Simulation summary

We ran HISS on C16H11BrO in P21/c and found that its calculated band gap is 2.9 eV.
When In₂Te in #194 (lattice fixed to that of In₂Se) is calculated with HSE06, the calculated band gap is 0.0 eV.
We ran HISS on UPS in #139 and found that its calculated band gap is 0.0 eV. Experimentally, UPS (P4/nmm) has a band gap of 0 eV (a metal, no gap).
We ran HSE06 on Hf₃NiN in #63 and found that its calculated band gap is 0.0 eV.
When ordered CsCd₀.₅Zn₀.₅F₃ in #123 (P4/mmm site ordering, fraction of unlike pairs = 33%) is calculated with RS-DDH, the calculated band gap is 7.4 eV.
We ran HSE06 on Pt₂Ni in #164 and found that its calculated band gap is 0.0 eV.
When RuTi₂O₆ in #149 ((0001) in-plane biaxial strain of +1.5%) is calculated with HSE06, the calculated band gap is 0.0 eV.
When ordered Mg₀.₂₅Cd₀.₇₅Te₀.₂₅Se₀.₇₅ in #8 is calculated with HSE06, the calculated band gap is 1.7 eV.
When IrCu₂Te₆ in #162 is calculated with PBEsol, the calculated band gap is 0.0 eV.
We ran ωB97X on Cs₂LiCrH₆ in #164 (collinear AFM, moments changing sign from one (101̄0) plane to the next) and found that its calculated band gap is 9.7 eV.
When NiGe₂ in #12 (+3% uniaxial deformation along [100], cell otherwise fixed) is calculated with PBEsol, the calculated band gap is 0.0 eV.
When Ba2ZnSeO6 in Fm-3m (-1.2% uniaxial strain along [001]) is calculated with HSEsol, the calculated band gap is 1.1 eV.
We ran r²SCAN+D3(BJ) on TeI4 in I41/amd (+2.4% biaxial strain in the (001) plane, other dimensions held) and found that its calculated band gap is 1.9 eV.
We ran HSE06 on FeIrZn₄ in #12 and found that its calculated band gap is 0.0 eV.
When ZrNCl in P4/nmm (on the lattice of UNCl) is calculated with PBEsol, the calculated band gap is 1.8 eV. Experimentally, unstrained ZrNCl (R-3m) has a band gap of 3.0 eV.
When WMo2S2Te4 in P3m1 (+2% uniaxial strain along [11-20], other dimensions held) is calculated with LDA, the calculated band gap is 0.0 eV.